Calculated properties

compound  space group  case  functional  remark  result  experimental value
(001) K2NiF4-type Ba$_{2}$RuO$_{4}$ surface  I4/mmm  film thickness 6.8 Å  DFT (PBE)  -  E$_{surf}$ 0.37 J m⁻²  -
Ga$_{3}$AlN$_{2}$P$_{2}$  Cmm2  Zn$_{\mathrm{Ga}}$ (site 2 of 2), 8.33% Zn-doped  DFT (PBEsol)  -  a-axis lattice constant 7.004 Å; b-axis lattice constant 6.881 Å; lattice constant c 5.034 Å; avg. dopant–NN distance (4 neighbors) 2.206 Å; volume change per atom -0.385 %  -
NiTi$_{2}$  Fm$\bar{3}$m  -  EAM (force field)  -  atomic volume 17.8 Å³ per atom  NiTi2 (Fd-3m): volume = 14.94 Å³/atom (diffraction)
(110) rock-salt SrO surface  Fm$\bar{3}$m  film thickness 5.4 Å  DFT (PBEsol)  -  E$_{surf}$ 1.42 J m⁻²  -
InGaSbAs  P3m1  (11-20) surface, 8.7 Å film  DFT (PBEsol)  -  E$_{vac}$ − E$_{VBM}$ 4.93 eV  -
SnZn$_{2}$O$_{3}$  Cm  -  SevenNet-l3i5 (machine-learned potential)  -  atomic volume 14.6 Å³ per atom  -
TaW$_{3}$Si$_{8}$  Fmmm  As$_{\mathrm{Si}}$ (next to 5 Si and 5 W), 1 out of 16  DFT (PBEsol)  doubtful: it includes the strain energy of another functional's geometry  substitutional energy 0.88 eV  -
ordered PbSi$_{0.25}$Ge$_{1.75}$  P3m1  -  DFT (PBEsol)  doubtful: it includes the strain energy of another functional's geometry  enthalpy of mixing ΔH$_{mix}$ from the P$\bar{6}$m2 end members PbGe$_{2}$ and PbSi$_{2}$ 2.321 meV per atom  -
(11$\bar{2}$0) α-LiAlO$_{2}$ surface  R$\bar{3}$m  film thickness 4.2 Å  HSE06@PBE  -  E$_{vac}$ − E$_{VBM}$ 6.59 eV  -
TiGeSi  F222  V$_{\mathrm{Ti}}$[0] (next to 6 Ge and 4 Si), pure-element reservoirs, 36-atom supercell  PET-MAD-S 1.6 (machine-learned potential)  -  energy of formation 3.54 eV  -
ordered Zr$_{0.75}$Ti$_{0.25}$N  P4/mmm  Hf$_{\mathrm{Zr}}$ (site 1 of 2), 1-in-12 doping, with +0.75% equibiaxial strain parallel to (001)  DFT (PBE)  -  density of states N(E) averaged over approximately E$_{F}$ ± 0.4 eV 0.392 states/eV per atom  -
WSeTe  P6$_{3}$mc  As$_{\mathrm{Te}}$, 1 out of 8  DFT (PBE)  doubtful: it includes the strain energy of another functional's geometry  substitutional energy 0.61 eV  -